We ran PBEsol+D3 on germanium(IV) bromide (I-42m, no. 121) (constrained to the SiBr4 lattice) and found that its calculated bandgap is 2.19 eV.

Experiment gives Ta3N5 (Cmcm) a formation enthalpy of -849.8 kJ/mol (powder, high-temperature oxide melt drop solution calorimetry). When tantalum(V) nitride (Cmcm, no. 63) is calculated with rev-vdW-DF2 (remark: doubtful: it includes the strain energy of another functional's geometry), the enthalpy of formation is -1.18 eV per atom.

When Ti3Zn2Sn (P4/mmm) (on the lattice of Ti3Zn2Ga) is calculated with r²SCAN+SOC, the calculated bandgap is 0.00 eV.

We ran DFT-PBEsol on AgLuSe2 (P2/m, no. 10) and found that its electron effective mass is 0.16 m_0.

We ran HSE06+D3 on Li2TeBr6 (P-31m, no. 162) and found that its highest zone-center phonon frequency of the computed cell is 269.0 1/cm.

We ran r²SCAN+D3(BJ) on ZnCuEu2 (R3m, no. 160) and found that its enthalpy of formation is -0.16 eV per atom.

We ran DFT-PBEsol on PdSrO3 (P6322, no. 182) (remark: doubtful) and found that its electron effective mass is 2.14 m_0.

When ordered HgS0.5Te0.5 (P-4m2, no. 115) (+3% (001) biaxial strain) is calculated with PBEsol+D3(BJ), the energy difference ΔE with respect to the unstrained lattice is 5.524 meV/atom and the ⟨σ_∥⟩ (tension positive) is 1.027 GPa.

We ran PET-OMAD-S (machine-learned potential) on InCdBa2 (Fm-3m, no. 225) and found that its average volume per atom is 36.4 A^3/atom.

We ran DFT-HSE06 on SnIn2MgN4 (I-42m, no. 121) (remark: without LO-TO splitting) and found that its highest phonon wavenumber at q = 0 (without LO–TO splitting) is 648 1/cm.

When CaHf2Pt3 (P4/mmm) is calculated with HSE12s+SOC, the mean density of states in a window of roughly ±0.2 eV centred on E_F is 0.478 states/eV per atom.

We ran GFN1-xTB (tight binding) on HfSi5C6 (R3, no. 146) and found that its calculated lowest direct bandgap is 1.616 eV.

We ran MACE-MPA-0 (machine-learned potential) on Al2InAsSb2 (P3m1, no. 156) and found that its lowest optical phonon frequency at Γ (imaginary shown as negative) is 40.19 1/cm.

We ran HSE06+D3(BJ) on Zr2SSeTe2 (P3m1, no. 156) (under uniaxial strain of -0.5% in the [11-20] direction) and found that its calculated bandgap is 0.00 eV.

We ran DFT-HSE06 on ZnCaGe (F-43m, no. 216) and found that its lowest optical phonon frequency at Γ (imaginary shown as negative) is 166.8 1/cm.

When Au10VTa (Imm2, no. 44) is calculated with PET-OMat-S (machine-learned potential) (remark: not the ground state), the enthalpy of formation is -0.02 eV per atom.

We ran DFT-r2SCAN on Al3In4As2Sb5 (R3m, no. 160) (uniaxial [0001] strain of +3%, laterally clamped) and found that its average nearest-neighbor distance is 2.699 Å, its shortest As nearest-neighbour distance is 2.512 Å and its longest As–neighbour distance in the first coordination sphere is 2.707 Å.

We ran DFT-PBEsol on ordered LuTe0.5S0.5 (R-3m, no. 166) and found that its bulk modulus B is 87 GPa.

Experimentally, InOF (Fddd) has a volume of 12.48 Å³/atom (diffraction). When indium oxyfluoride (P21/c, no. 14) is calculated with DFT-r2SCAN, the average volume per atom is 12.6 A^3/atom.

When Ga4Ca (I4/mmm, no. 139) is calculated with DFT (LDA), the average volume per atom is 19.1 A^3/atom.

We ran DFT-HSE06 on Nb4TaZrN6 (P-6m2, no. 187) and found that its calculated bandgap is 0.00 eV.

When MgCa2O3 (P-3m1, no. 164) is calculated with ωB97X, the calculated bandgap is 10.86 eV.

When Ba5SrS2Se4 (C2/m) is calculated with DFT-PBEsol, the average volume per atom is 33.1 A^3/atom.

We ran PET-OMat-S (machine-learned potential) on PtTa (Cmcm, no. 63) and found that its total energy with respect to the P4/mmm structure is 59.97 meV/atom.

We ran DFT-PBEsol on NiCoSrBaO6 (F-43m, no. 216) and found that its second-order elastic constant C44 is 102.0 GPa, its largest on-site spin moment is 1.826 μ_B, its Poisson's ratio ν_H in the Hill approximation is 0.321, its longitudinal sound speed in the polycrystalline material is 6.203 km/s, its transverse acoustic velocity v_T in polycrystalline form is 3.185 km/s and its Debye temperature from elastic constants is 474.7 K.

When Al3AuMg3Si2 (P-62m, no. 189) is calculated with DFT (LDA), the average volume per atom is 17.2 A^3/atom.

When In3Y6PN2 (C2/m, no. 12) is calculated with DFT-PBEsol, the average volume per atom is 22.1 A^3/atom.

When Al4Sr (I4/mmm, no. 139) is calculated with TPSS, the calculated bandgap is 0.00 eV.

We ran DFT-PBEsol on ZrLaC (Pmmn, no. 59) and found that its transverse acoustic velocity v_T in polycrystalline form is 2.192 km/s and its Debye temperature from elastic constants is 260.8 K.

We ran EAM (force field) on W4Cu (I4/m) and found that its second-order elastic constant C44 is 128.5 GPa, its Poisson's ratio ν_H in the Hill approximation is 0.272, its longitudinal sound speed in the polycrystalline material is 4.789 km/s, its transverse acoustic velocity v_T in polycrystalline form is 2.681 km/s and its Debye temperature from elastic constants is 356.6 K.

We ran WC on ordered Mg0.75Cd0.25O (P-43m, no. 215) and found that its enthalpy of formation is -2.27 eV per atom.

When AlGa2AsSb2 (I-4m2, no. 119) (uniaxial [110] strain of -3%, laterally clamped) is calculated with PET-OMat-S (machine-learned potential), the lowest optical phonon frequency at Γ (imaginary shown as negative) is 32.03 1/cm.